Calculated properties

| Crystal | Symmetry | System | Method | Remark | Result | measured |
|---|---|---|---|---|---|---|
| CrGe₂S₂Se | No. 71 | - | SCAN | doubtful: it includes the strain energy of another functional's geometry | mixing enthalpy with respect to Immm CrGe₂Se₃ and Immm CrGe₂S₃ 9.024 meV/atom | - |
| In₆SSe₅ | No. 8 | - | LAK | - | calculated bandgap 1.16 eV | - |
| InAlN2 | Cm | Pb substituting for Al (site 1 of 3), 1 in 9 | GGA-PBE | - | ΔE_sub 5.11 eV | - |
| gamma-TiAl | P4/mmm | (110) surface, 12.0 Å film | DFT-LDA | - | vacuum work function 4.20 eV | - |
| ordered Zr₀.₂₅Ti₀.₇₅Si | No. 6 | - | GGA-PBE | - | N(E) within ~0.4 eV of E_F 0.383 states/eV per atom | - |
| BrCl₂ISr₂ | No. 160 | (112̄0) surface plane, 4.8 Å thick | revPBE+D3 | - | electron affinity χ 1.22 eV | - |
| ordered Bi₄Te₂.₅Se₀.₅ | No. 10 | - | PBE+D3(BJ) | - | mixing enthalpy with respect to R3̄m Bi₄Te₃ and R3̄m Bi₄Se₃ -0.571 meV/atom | - |
| Heusler GeLiPd₂ | - | neutral Ge on the Pd site (GePd), cell size N_atoms = 32 | GGA-PBEsol | - | N(E) within ~0.4 eV of E_F 0.388 states/eV per atom | - |
| alpha-ClCs | - | - | GGA-PBEsol | - | lattice parameter a 4.071 angstrom | a = 4.11 Å (ClCs type) |
| hexagonal Cl₃Gd | - | (0001) surface plane, 8.1 Å thick | GGA-PBE | - | net magnetization 1.75 μ_B/atom | - |
| GaMg₆Sb | No. 25 | substitutional Sn on the Sb site (SnSb), 1-in-4 replacement | r²SCAN | - | ΔE_sub 0.09 eV | - |
| ordered Mg₀.₅Zn₀.₅O | No. 26 | (010) surface plane, 11.2 Å thick | HSE06@PBE | - | calculated lowest direct bandgap 3.498 eV | Mg0.5Zn0.5O (alloy, P63mc): band gap = 4.5 eV (film) |
| BiSSbTe₂ | No. 160 | 2D form, 1 ML | PBE+D3(BJ) | - | ΔH_f -0.12 eV/atom | - |
| alpha-quartz SiO2 | P3221 | Ag substituting for Si, 1 in 9 | PBE+D3(BJ) | - | total spin moment m_s of the cell 1 Bohr magnetons; max. atomic spin moment m_s 0.212 Bohr magnetons | - |
| GaInN₅Sc₃ | No. 160 | - | r²SCAN | - | cell volume per atom 11.2 Å^3/atom | - |
| Mg3ZnSe4 | Pm-3m | - | GGA-PBE | - | ΔH_f -1.02 eV/atom | - |
| InGaBi2 | P3m1 | (11-20) surface, 6.9 Å film | GGA-PBEsol | - | mean NN distance 2.779 angstrom; height difference between the highest and lowest nuclei in the film 5.265 angstrom; minimum atomic pair distance r_min 2.721 angstrom | - |
| ordered In₀.₂₅Ga₀.₇₅Se | No. 156 | substitutional Pb on the Ga site (PbGa) (site 2 of 3), 1-in-12 replacement | PBE+D3(BJ) | doubtful: the moment doesn't fit the electron count, so bands are partly filled on this k-mesh | total spin moment m_s of the cell 0.556 Bohr magnetons; max. atomic spin moment m_s 0.076 Bohr magnetons | - |
| ReSTe | P63mc | sheet, 1 layer | PBE+D3(BJ) | doubtful | vacuum work function 3.78 eV | - |
| In6P2Sb3As | Pmm2 | - | HSE06+D4 | doubtful: it includes the strain energy of another functional's geometry | mixing enthalpy with respect to Pmm2 In₃PAs₂ and Pmm2 In₃PSb₂ 15.30 meV/atom | - |
| Cd₃S₂Se | No. 44 | (100) surface plane, 8.4 Å thick | r2SCAN+D3(BJ) | doubtful: it includes the strain energy of another functional's geometry | specific surface energy 0.53 J/m2 | - |
| nevskite (BiSe) | No. 164 | neutral Bi vacancy (VBi) (site 3 of 3), selenium-rich, 36 atoms/cell | r2SCAN+D3(BJ) | - | defect formation energy 1.76 eV | - |
| HfS₄W | No. 74 | - | r²SCAN | - | ΔH_f -1.13 eV/atom | - |
| TaTi | No. 221 | - | r²SCAN | - | N(E) within ~0.4 eV of E_F 1.761 states/eV per atom | - |